Simulation summary

When a neutral Cu-on-Ga antisite (5-fold site) in Ca2Cu4ZnGa3 (space group P-4m2) (30-atom cell) is calculated with HSE06, the density of states N(E) averaged over approximately EF ± 0.4 eV is 0.383 states/eV per atom.
When Hg at the Cd position (site 3 of 4) in magnesium cadmium zinc sulfide MgCd4Zn3S8 (space group No. 6) (1 out of 8) is calculated with r2SCAN, the substitution energy E_sub is 1.2 eV.
We ran HSE06 on Bi at the Si position (site 1 of 4) in TiSi2C3 (space group No. 8) (1 out of 16) (remark: doubtful: it includes the strain energy of another functional's geometry) and found that its substitution energy E_sub is 4.9 eV.
When Pb2Sn6Se7S (space group No. 8) is calculated with SOGGA (remark: doubtful: it includes the strain energy of another functional's geometry), the enthalpy of mixing ΔH_mix from the Pm end members PbSn3S4 and PbSn3Se4 is 3.444 meV atom⁻¹.
We ran PBEsol on the (100) surface of K2CdSnS4 (space group C2) (14.2 Å film) and found that its ionization energy is 5.7 eV.
We ran MS1 on a neutral Nb-on-Se antisite defect in Nb4InTe4Se4 (space group No. 216) (52-atom host supercell) (remark: doubtful: the cells may differ in a second way, such as a distortion that only some of them made, so their differences needn't come from the stated change) and found that its density of states N(E) averaged over approximately EF ± 0.4 eV is 0.433 states/eV per atom.
When P at the S position (5-fold site) in strontium yttrium copper sulfide SrYCuS3 (space group No. 63) (1 out of 18) is calculated with r2SCAN, the substitution energy E_sub is 2.9 eV.
When As at the Te position (site 3 of 3) in HfSnS2Te2 (space group No. 8) (1 out of 12) is calculated with PET-OMat-S (machine-learned potential), the substitution energy E_sub is 1.0 eV.
When a neutral Nb-on-Ta antisite defect in TaNbSn intermetallic (space group No. 107) (27-atom supercell, referenced to the pure elements) is calculated with PBEsol, the E_f is -0.2 eV.
Experiment gives Fe2AlB2 (Cmmm) a saturation moment per atom of 0.5 μB (orthorhombic AlFe2B2 type, powder, SQUID magnetometry). When Fe2AlB2 MAB phase is calculated with rMS-RPBEl, the magnetic moment per atom is 0.6 μ_B/atom.
We ran LDA on a (001) film of YCoAl2 (about 14 Å thick, with Ga for the outermost Al) and found that its WF is 4.2 eV.
When a (010)-oriented surface of IrPTe (space group No. 31) (film 4.9 angstroms in thickness) is calculated with PBEsol (remark: doubtful), the WF is 4.8 eV.
When Hg substituting for Tl in Pd3TlH (space group Pm-3m) (1 in 7) is calculated with PBEsol (remark: doubtful: the average over energy may be far from the value at the Fermi level itself, and can even change the other way), the density of states N(E) averaged over approximately EF ± 0.4 eV is 0.298 states/eV per atom.
We ran BEEF-vdW on Cd2ZnSSe2 (space group P3m1) and found that its calculated widest band gap in the vicinity of the Fermi level is 0.699 eV and its calculated E_LUMO − E_HOMO is 0.699 eV.
Experiment gives undoped ZnSnO3 (R3c) a band gap of 3.4 eV. When Nb at the Zn position in LN-type zinc tin trioxide (1 out of 8) is calculated with HSE06, the calculated widest band gap in the vicinity of the Fermi level is 1.793 eV and the calculated E_LUMO − E_HOMO is 0.000 eV.
When La2ZnAg7 (space group Amm2) is calculated with PET-OMat-S (machine-learned potential) (remark: doubtful: the cell and its end members may not have kept one structure), the enthalpy of mixing ΔH_mix from the Cmcm end members LaZn4 and LaAg4 is -9.850 meV atom⁻¹.
We ran MS-B86bl on a neutral C interstitial in Ca2PtAl3 intermetallic (space group No. 166) (24-atom supercell, referenced to the pure elements) (remark: doubtful: it includes the strain energy of another functional's geometry) and found that its E_f is 2.3 eV.
We ran LDA (VWN) on In2Ga4AlSb7 (space group Imm2) and found that its calculated E_LUMO − E_HOMO is 0.000 eV.
We ran BLYP+D3(BJ) on the (11-20) surface of CaZnSbH (space group R3m) (6.4 Å film) and found that its ionization energy is 3.8 eV.
We ran r2SCAN on In at the Ge position in La2GeMoO8 (space group No. 82) (1 out of 5) and found that its calculated widest band gap in the vicinity of the Fermi level is 2.796 eV and its calculated E_LUMO − E_HOMO is 0.000 eV.
When a (010)-oriented slab of Pt5In intermetallic (≈8-Å-thick layer, film plane {110} in the underlying cubic frame, outermost Pt exchanged for Pd) is calculated with HISS, the density of states N(E) averaged over approximately EF ± 0.2 eV is 0.622 states/eV per atom.
We ran r2SCAN+rVV10 on a (110)-oriented surface of VW8 intermetallic (space group No. 139) (film 13.3 angstroms in thickness) (remark: doubtful) and found that its density of states N(E) averaged over approximately EF ± 0.2 eV is 0.574 states/eV per atom.
When a (001)-oriented surface of barium magnesium oxide BaMgO2 (space group No. 62) (film 18.0 angstroms in thickness) is calculated with HISS+SOC, the calculated lowest direct band-gap energy E_dir is 4.961 eV.
We ran PBEsol on the (110) surface of BiNbO4 (space group Cmc21) (7.6 Å film) and found that its EA is 4.3 eV.
When the (010) surface of CdGa4Bi4S (space group R3m) (6.6 Å film) is calculated with PBEsol, the surface energy γ is 0.4 J m⁻².
We ran r2SCAN on a (100)-oriented surface of ordered Ta3W0.5Mo0.5 (space group No. 139) (film 9.1 angstroms in thickness) and found that its density of states N(E) averaged over approximately EF ± 0.2 eV is 0.893 states/eV per atom.
We ran PBEsol on the (100) surface of SiSn (space group Pnnm) (12.0 Å film, hydrogen-capped) and found that its EA is 3.7 eV.
We ran r2SCAN on a neutral Ni vacancy in cesium platinum nickel selenide Cs2Pt2NiSe4 (space group No. 69) (36-atom host supercell) and found that its average outward displacement of the defect's nearest neighbors is 0.084 Å and its maximum host-atom displacement is 0.086 Å.
When Mg3ZrTa2Zn3Sn3 (space group P-1) is calculated with HSE06, the density of states N(E) averaged over approximately EF ± 0.4 eV is 0.398 states/eV per atom and the enthalpy of mixing ΔH_mix from the Pmmm end members MgZrZnSn and MgTaZnSn is 3.287 meV atom⁻¹.
We ran PBEsol on a (010)-oriented surface of lithium monophosphide (LiP) (space group No. 14) (film 4.9 angstroms in thickness) and found that its surface energy γ is 0.7 J m⁻².
We ran HSE06 on a (110)-oriented surface of potassium germanium fluoride (K2GeF6) (space group No. 225) (film 8.7 angstroms in thickness) and found that its surface energy γ is 0.2 J m⁻².
When the tantalum vanadium germanide TaV2Ge6 (space group No. 21) is calculated with PBEsol, the atomic volume is 15 Å³/atom.